Simulation summary

1. ZnSnSb$_{2}$ (I-42d, tetragonal): HSE E$_{form}$ -0.12 eV per atom
2. SnTeS4 (P2/m): LDA (remark: doubtful) m$_{h}$* (harmonic average over directions) 0.631 mₑ
3. Ti8Ir3Cu5 (P4mm): HSE V/N 14.6 Å³ per atom
4. chalcopyrite CdSiAs2 (I-42d), at 4 GPa: HSE volume strain ε$_{V}$ -5.019 %
5. GeNb$_{2}$C$_{2}$Sn (I-4m2, tetragonal): HSE V/N 17.4 Å³ per atom
6. VMnFeGa (F-43m): GGA-PBEsol (remark: without LO-TO splitting) highest-frequency Γ mode without LO–TO splitting 282 cm⁻¹
7. Co$_{8}$NiAg (P3m1, trigonal): EAM (force field) V/N 11.8 Å³ per atom
8. NaNbO3 (P4mm), +5.4% shear strain between [001] and [110]: HSE average electron effective mass 0.51 mₑ
9. MoSi$_{3}$C$_{4}$ (Pmm2, orthorhombic), Pm order: MACE-MPA-0 (machine-learned potential) energy relative to the Pmm2 ordering 0.002 meV atom⁻¹
10. Heusler FeCo$_{2}$Ga, at 6 GPa: LAK V/N 11.7 Å³ per atom; vs observed: FeCo2Ga (Fm-3m) at ambient pressure: volume = 11.80 Å³/atom (diffraction)
11. In2O3 (Cmc21), -1.5% biaxial strain in the (001) plane: HSE calculated electronic band gap 2.77 eV; vs observed: unstrained In2O3 (Ia-3): band gap = 2.61 eV
12. CrSeBr (C2/m, monoclinic): r²SCAN+rVV10 E$_{form}$ -1.05 eV per atom